DFT results

| Crystal | Symmetry | System | Method | Remark | Result | measured |
|---|---|---|---|---|---|---|
| NiAlO2 | R-3m | - | r²SCAN+U | - | density 4.98 g/cm³; energy above competing phases 258 meV/atom; states at Fermi level 0.21 per eV per atom | - |
| NaTl | P63/mmc | - | r2SCAN | - | density 6.38 g/cm³; energy above competing phases 47 meV/atom; cohesive energy 1.70 eV/atom; states at Fermi level 0.17 per eV per atom | - |
| HfZrI6 | P-62m | - | r²SCAN+rVV10 | - | density 5.64 g/cm³; energy above competing phases -1 meV/atom; cohesive energy 3.73 eV/atom | - |
| CsFeTiO4 | Ima2 | - | r2SCAN | - | largest atomic moment 3.51 μB; magnetisation 0.00 T; lead of parallel spins over the best other order -310 meV per magnetic atom | - |
| Cs2LiScBr6 | Fm-3m | - | r²SCAN+rVV10 | - | energy of formation -2.02 eV/atom | - |
| UPt2B | P6222 | - | r2SCAN | - | calculated band gap 0.00 eV | - |
| HgBrF | P4/nmm | - | r²SCAN+rVV10 | - | density 8.53 g/cm³; cohesive energy 2.09 eV/atom | - |
| LiMnTiBr6 | P312 | - | r²SCAN+U+rVV10 | - | calculated band gap 1.56 eV | - |
| TiSbTe2 | P-3m1 | - | r²SCAN+D4 | - | net moment 0.00 μB/atom | - |
| Dy2CdO4 | Fd-3m | - | HSE06 | 4f levels left out | calculated least direct gap 4.06 eV | - |
| CrTiO4 | Pmmm | - | r²SCAN+U | the magnetic order is undecided | largest atomic moment 1.99 μB; magnetisation 0.39 T; size of the spin polarisation at Fermi level 100 %; lead of parallel spins over the best other order 3 meV per magnetic atom | - |
| IrPtCu2Zn4 | P4/mmm | - | r2SCAN | - | shear modulus 58 GPa; Young's modulus 157 GPa | - |
| copper silver selenide | C2/m | - | r2SCAN | - | density 6.94 g/cm³; energy above competing phases 8 meV/atom; cohesive energy 3.24 eV/atom; states at Fermi level 0.05 per eV per atom | AgCuSe (orthorhombic): density 7.885 g/cm³ (293 K, X-ray diffraction) |
| rubidium germanium bromide | P4/mbm | - | r²SCAN+rVV10 | - | calculated least direct gap 0.62 eV | - |
| RhGeAs | Pmn21 | - | HSE06 | - | calculated band gap 0.00 eV | - |
| PrZn | Cmcm | - | PBE | - | energy of formation -0.27 eV/atom | - |
| Rb3ScBr6 | Fm-3m | - | r²SCAN+rVV10 | - | volume 38.5 Å³/atom | - |
| sodium antimonate | R-3c | compare: structure | PBEsol | - | volume in PBEsol 11.59 Å³ per atom; formation energy in PBEsol -1.586 eV per atom | NaSbO3 (R-3): volume 12.92 Å³/atom (diffraction) |
| AlB2-type LuB2 | P6/mmm | - | r2SCAN | - | volume 11.1 Å³/atom | volume 11.26 Å³/atom (diffraction) |
| Cs3Mo5S10Cl3 | P21 | - | r2SCAN | - | net moment 0.00 μB/atom | - |
| Pb2GeSiO6 | P-1 | - | r2SCAN | - | calculated least direct gap 3.27 eV | - |
| CsTl4BrF4 | Cmmm | gap: HSE06, wavelength: 589, thickness: 500 | r²SCAN+rVV10 with independent particles and HSE06's gap, at 589 nm | - | refractive index at 589 nm, if that lies below the direct gap 2.05; birefringence at 589 nm, if that lies below the direct gap 0.054 | - |
| HfTa4B4C | Immm | - | PBE | - | energy of formation -0.80 eV/atom | - |
| MgIn2SiP4 | Pmn21 | gap: HSE06, wavelength: 589, thickness: 500 | r²SCAN with independent particles and HSE06's gap, at long wavelengths | - | long-wave refractive index by independent particles 2.87; long-wave birefringence by independent particles 0.059 | - |
| Cu3Hg2S2Cl3 | Imm2 | - | r²SCAN+rVV10 | - | calculated band gap 0.13 eV | - |
| CsCl-type cesium iodide | - | - | DD-r²SCANH with spin-orbit coupling | - | excess of the least direct gap over the band gap by DD-r2SCANH 0.00 eV | - |
| KYSiS4 | P21 | - | r2SCAN | - | energy of formation -1.65 eV/atom | - |
| magnesium tellurite | Pnma | - | PBE | - | net moment 0.00 μB/atom | - |
| Li2CeSe2S | Cmmm | - | r2SCAN | - | volume 23.9 Å³/atom | - |
| NaTl3Te4 | I422 | - | HSEsol | - | volume 31.4 Å³/atom | - |
| CaMgSe2 | R-3m | - | r2SCAN | - | volume 23.2 Å³/atom | - |
| LiCaVO4 | I212121 | - | r²SCAN+U | - | net moment 0.00 μB/atom | - |